First-principles data

With GFN1-xTB (tight binding), we obtain for 4H-SiC [P63mc] (started as P63mc) an energy difference ΔE with respect to the R3m phase of 4.22 meV atom⁻¹.
With r2SCAN+rVV10, we obtain for tetragonal CuSn2ZnO4 [P4mm, tetragonal] (at p = 2 GPa) an electronic DOS in a window of about ±0.2 eV centered on the Fermi energy of 0.203 states/eV per atom.
Calculations on KLiTa2O6 [R32] with HSE06@PBE yield a calculated electronic band gap of 4.4 eV.
Calculations on a sheet of Ga3TeSeS (+0.75% biaxial strain in its plane) with PBEsol yield a calculated smallest direct gap of 1.666 eV.
With HSE06, we obtain for rhombohedral AgGaO2 [R-3m, rhombohedral] (lattice parameters set to AgInO2 values) a calculated smallest direct gap of 2.547 eV. Experimentally, unstrained AgGaO2 (β, cristobalite structure, Pna21) has a band gap of 2.18 eV.
Calculations on GaAlP2 [Pmc21] (+1.2% uniaxial strain along [001]) with PBEsol yield a CBM effective mass of 0.27 m_0.
Calculations on hexagonal NaZn2 [P6/mmm, hexagonal] with PET-OMAD-S (machine-learned potential) yield a formation energy per atom of 0.1 eV per atom.
With PBEsol, we obtain for SnGe2SiO8 [Pmmm] (+0.75% biaxial strain in the (001) plane) a calculated electronic band gap of 1.1 eV.
With HSE06@PBE, we obtain for orthorhombic Cd2ZnTe3 [Imm2, orthorhombic] (ε_biax = -2% in the (010) plane) a calculated electronic band gap of 1.6 eV.
With PBEsol, we obtain for Mg4GeSiO8 [P3m1] a CBM effective mass of 0.40 m_0.
Calculations on o-HfO2 [Pca2_1, orthorhombic] with PET-OMat-S (machine-learned potential) yield a V/N of 11 Å³ per atom. As measured, HfO2 (P21/c) has a volume of 11.53 Å³/atom (diffraction).
Calculations on orthorhombic Mg3Cu5 [C222, orthorhombic] (+2% axial strain in the [001] direction) with PET-MAD-S 1.6 (machine-learned potential) yield a strain energy of 1.573 meV atom⁻¹ and a stress along the uniaxial loading direction (positive for tension) of 1.709 GPa.
With PBE, we obtain for orthorhombic Sn2NTe [Pmm2, orthorhombic] a ρ_calc of 6.600 g/cm^3, an average nearest-neighbor distance ⟨d_NN⟩ of 2.582 Å, a cell length a of 3.140 Å, a lattice parameter b of 3.246 Å, a unit-cell edge length c of 9.355 Å and an average Sn-site bond length (first coordination sphere) of 2.457 Å.
With r2SCAN, we obtain for rhombohedral CoCuSi4 [R-3m, rhombohedral] (ε_biax = +4.5% in the (0001) plane) a calculated electronic band gap of 0.0 eV.
With r2SCAN, we obtain for tetragonal ordered CdSe0.8Te0.2 [I-4m2, tetragonal] (lattice parameters set to Hg5Se4Te values) a calculated electronic band gap of 0.8 eV. In the lab, CdSe0.8Te0.2 (alloy, P63mc) shows a band gap of 1.56 eV (film, optical absorption).
With PBE, we obtain for Al3PAsSb [Cm] (remark: without LO-TO splitting) an ω_max(Γ) of 402 cm⁻¹.